Calculated properties

Q: What does r2SCAN give for orthorhombic NiPt5Ge3 (Amm2, #38) (under an applied pressure of 9 GPa)?
A: The atomic volume is 14.3 Å3/atom.

Task: estimate the r2SCAN result for MoMnAs (P-43m) (+1.5% uniaxial strain along [110]).
Answer: atomic volume 15.4 Å3/atom

Q: What does TM give for monoclinic Sn3Te4 (C2/m, #12) (under an applied pressure of 4.5 GPa)?
A: The atomic volume is 28.7 Å3/atom.

Task: estimate the PBEsol result for PtTi4Al5 (P4/m).
Answer: atomic volume 15.5 Å3/atom

Q: What does r2SCAN give for tetragonal Ir4RhHf5 (P4/mmm, #123)?
A: The atomic volume is 17.2 Å3/atom.

In the lab, TmRbO2 (R-3m) shows a volume of 16.57 Å³/atom (diffraction).
Task: estimate the MACE-MPA-0 (machine-learned potential) result for rhombohedral TmRbO2 (R-3m, #166).
Answer: atomic volume 17.0 Å3/atom

Q: What does PBEsol give for rhombohedral Mo3Cr3Si2 (R-3, #148)?
A: The atomic volume is 12.8 Å3/atom.

Q: What does PBEsol give for orthorhombic HgFe5 (Cmmm, #65)?
A: The atomic volume is 12.6 Å3/atom.

Task: estimate the r2SCAN result for monoclinic NiCo3Ru2 (Pm, #6) (under an applied pressure of 3 GPa).
Answer: atomic volume 11.7 Å3/atom

Q: What does r2SCAN give for tetragonal PdNb2 (P4/nmm, #129)?
A: The atomic volume is 17.0 Å3/atom.

In the lab, C2H8MgN2O4S2 (P21/c) shows a volume of 12.83 Å³/atom (diffraction).
Task: estimate the SevenNet-l3i5+D3(BJ) (machine-learned potential) result for monoclinic C2H8MgN2O4S2 (P21/c, #14).
Answer: atomic volume 12.0 Å3/atom

Task: estimate the GFN1-xTB (tight binding) result for Ge3Si3C2 (Pmm2) (-2.4% uniaxial strain along [001]).
Answer: atomic volume 17.0 Å3/atom

Q: What does PBEsol give for monoclinic Pb4AuAgLa4 (Cm, #8)?
A: The atomic volume is 28.6 Å3/atom.

Experiment gives unstrained PbO2 (P42/mnm) a volume of 13.87 Å³/atom (diffraction).
Q: What does SevenNet-0 (machine-learned potential) give for pyrite-type PbO2 (Pa-3) (+3% uniaxial strain along [111])?
A: The atomic volume is 13.7 Å3/atom.

Task: estimate the PET-OMat-S (machine-learned potential) result for orthorhombic ordered Mg0.75Cd0.25F2 (Cmmm, #65) (biaxially strained by -1.5% in the (100) plane).
Answer: atomic volume 12.2 Å3/atom

Task: estimate the HSE06 result for orthorhombic AuNiZr2 (Pmc21, #26).
Answer: atomic volume 18.5 Å3/atom

Task: estimate the PBEsol result for monoclinic LuS2 (C2/m, #12).
Answer: atomic volume 20.9 Å3/atom

Task: estimate the PBEsol result for monoclinic Pb2Cu4SeSTe4 (Cm, #8).
Answer: atomic volume 26.6 Å3/atom

Task: estimate the PBEsol result for rhombohedral ScTiBr6 (R-3, #148).
Answer: atomic volume 26.9 Å3/atom

Task: estimate the r2SCAN result for TiRuAs2O8 (Amm2).
Answer: atomic volume 12.7 Å3/atom

Task: estimate the GFN1-xTB (tight binding) result for WSSe (P3m1) (P3m1 order with 13% unlike pairs) (remark: doubtful: it relaxed to a cell whose proportions differ from the given one's by over 8%).
Answer: atomic volume 17.8 Å3/atom

Q: What does HSE06 give for hexagonal ZnV4C2As (P-6m2, #187) (uniaxially strained by +1.5% along [11-20])?
A: The atomic volume is 11.8 Å3/atom.

Task: estimate the r2SCAN result for Fe2InSi (P4/mmm) (spins ferromagnetic) (remark: doubtful: it relaxed to a cell whose proportions differ from the given one's by over 8%).
Answer: atomic volume 13.7 Å3/atom

Q: What does PET-OMAD-S (machine-learned potential) give for cubic Zn2YAl (Fm-3m, #225)?
A: The atomic volume is 17.8 Å3/atom.

Task: estimate the PET-OMat-S+D3(BJ) (machine-learned potential) result for tetragonal GaHg2LiSe4 (I-4, #82).
Answer: atomic volume 25.8 Å3/atom

Q: What does PBEsol give for rhombohedral In4GaP4Bi (R3m, #160) (biaxially strained by -1% in the (0001) plane)?
A: The atomic volume is 26.2 Å3/atom.

Task: estimate the r²SCAN+D3(BJ) result for monoclinic AgCuC8P6 (Cm, #8).
Answer: atomic volume 18.8 Å3/atom

Q: What does r2SCAN give for tetragonal Al2CoFe (P4/mmm, #123) (remark: doubtful: it relaxed to a cell whose proportions differ from the given one's by over 8%)?
A: The atomic volume is 12.0 Å3/atom.

Q: What does MACE-MPA-0 (machine-learned potential) give for Cr2VNb2N5 (P-1) (P-1 order)?
A: The atomic volume is 9.6 Å3/atom.

Q: What does r2SCAN give for orthorhombic Au5Ag3Ti4 (Imm2, #44)?
A: The atomic volume is 17.3 Å3/atom.

Task: estimate the Tersoff (force field) result for GeSi2 (P-3m1) (+1.2% biaxial strain in the (0001) plane).
Answer: atomic volume 21.2 Å3/atom

Task: estimate the PBEsol+D3(BJ) result for monoclinic SiH2Br2 (C2/c, #15) (under an applied pressure of 4 GPa).
Answer: atomic volume 15.6 Å3/atom